Cl₂Mn (space group Cmc2₁) by HISS -> net magnetization 0.00 μB per atom
Co₂Hf₂InIr₂Pb (space group P4̄m2) by TPSS -> net magnetization 0.38 μB per atom
V5B6 (space group Cmmm) by DFT (r2SCAN) -> maximum first-shell V–neighbour separation r_max 2.352 Å
Mg₃O₈P₂ (space group Cmce) by DFT (r2SCAN) -> heat of formation -2.86 eV atom⁻¹ [measured: Mg3O8P2 (P21/c): formation enthalpy = -3745.1 kJ/mol (powder, 298.15 K, weighted average of calorimetric and third-law values, calorimetry and equilibrium data)]
Co₂Cu₆Ni₃Pt₅ (space group P1), P1 site ordering, fraction of unlike pairs = 59% by EAM (force field) -> V/N 12.1 Å³ per atom
Br₂Cl₂Ge (space group C2/c), external pressure of 3 GPa by HSE06+D3 -> calculated lowest direct bandgap 4.616 eV
ordered Rb₂Zn₀.₅Cd₀.₅Si₀.₅Sn₀.₅ (space group Cm) by DFT (PBEsol) -> heat of formation -0.08 eV atom⁻¹
GeMgO₆Te (space group P312) by DFT (PBEsol) -> arithmetic mean of the Voigt and Reuss shear moduli 72.30 GPa, aggregate Young's modulus Y (VRH) 183.1 GPa, C11 306.8 GPa, C12 128.7 GPa, C13 58.25 GPa
Ag₂As₂Ba (space group I4/mmm), external pressure of 1 GPa by TM -> V/N 22.3 Å³ per atom [measured: Ag2As2Ba (I4/mmm) at ambient pressure: volume = 23.02 Å³/atom (295 K, diffraction)]
AsCdP (space group C2) by PET-OMat-S (machine-learned potential) -> lowest zone-center optical phonon frequency (negative if imaginary) 50.29 cm^-1
C₄H₆N₆O₃ (space group C2/c), external pressure of 3 GPa by r2SCAN+D3(BJ)-ATM -> calculated lowest direct bandgap 2.449 eV
C₁₆H₈N₂ (space group P1̄) by DFT (LDA) -> me* 2.31 mₑ
NiPdSb₄ (space group P4/mmm) by DFT (PBEsol) -> calculated energy gap 0.00 eV
LaLuO₉Y₄ (space group Cm) by DFT (PBEsol) (remark: doubtful) -> reciprocal of the direction-averaged inverse hole effective mass 3.539 mₑ
ordered Ge₀.₈Si₀.₂C (space group Cm), +1.5% [010] uniaxial strain by DFT (PBEsol) -> E_strain 1.908 meV atom⁻¹, tension-positive uniaxial stress 3.197 GPa
HfMnNiRh (space group F4̄3m) by revTPSS -> heat of formation -0.41 eV atom⁻¹
Ag₃Ba₂Se₂Te₂ (space group I4/mmm) by DFT (r2SCAN) -> heat of formation -0.89 eV atom⁻¹
C₂FeSc (space group Amm2), under biaxial strain of -0.8% in the (001) plane by HISS -> net magnetization 0.42 μB per atom
Cl₆Cs₂RhTl (space group Fm3̄m) by HLE17 (remark: doubtful) -> reciprocal of the direction-averaged inverse hole effective mass 5.307 mₑ
AsBiSb₂Sc₄ (space group P2/m), external pressure of 1 GPa by SOGGA -> calculated energy gap 0.00 eV
At₂Cd (space group R3̄m) by rVV10 -> V/N 39.6 Å³ per atom
Pd₂Se₃SnTe₃ (space group P3m1) by HSEsol -> calculated energy gap 0.00 eV
Nb₆W (space group R3̄) by vdW-DF-cx -> average DOS within approximately ±0.2 eV of the Fermi level 1.213 states/eV per atom
Au₄FeGa₂Mn (space group P4/mmm), in the MnFePt₄Ga₂ lattice by hybrid DFT (HSE06) -> average DOS within approximately ±0.2 eV of the Fermi level 0.270 states/eV per atom, near-EF spin polarization -24.82 %, largest single-site spin moment (m_max) 4.283 Bohr magnetons
Mo3VSe4Te4 (space group Pm) by DFT (r2SCAN) -> calculated energy gap 0.00 eV
SSc₂ (space group P6₃mc) by hybrid DFT (HSE06) -> average DOS within approximately ±0.2 eV of the Fermi level 0.670 states/eV per atom
Ag₈In₃ (space group C2/m), under +2.4% shear between [100] and [010] by DFT (PBEsol) -> average DOS within approximately ±0.4 eV of the Fermi level 0.272 states/eV per atom, E_strain 1.872 meV atom⁻¹, tangential stress 1.288 GPa
Al₅CoTa (space group P4/mmm) by DFT (r2SCAN) -> V/N 15.1 Å³ per atom
Hf₂S₂Se₄Ta (space group Cm) by r2SCAN+D3(BJ) -> density 7.344 g cm⁻³, nearest-neighbor distance averaged over all atoms 2.545 Å, a-axis lattice constant 6.256 Å, b-axis lattice constant 10.81 Å, c 6.134 Å, angle between the a and c axes of the conventional cell 90.27 deg
CaIrRh₃Sr (space group R3m), under biaxial strain of +3% in the (112̄0) plane by PBEsol+DMFT -> maximum PM-phase persistent d-shell moment 0.147 Bohr magnetons, maximum equal-time d-shell moment 1.190 Bohr magnetons, mass enhancement m*/m 1.185
FePd (space group R3̄m) by DFT (r2SCAN) (remark: doubtful: it includes the strain energy of another functional's geometry) -> energy per atom referenced to the CsCl-type structure -10.85 meV atom⁻¹
Ba₃O₇Ti₂ (space group Imm2), under biaxial strain of -1% in the (010) plane by DFT (PBEsol) -> V/N 13.8 Å³ per atom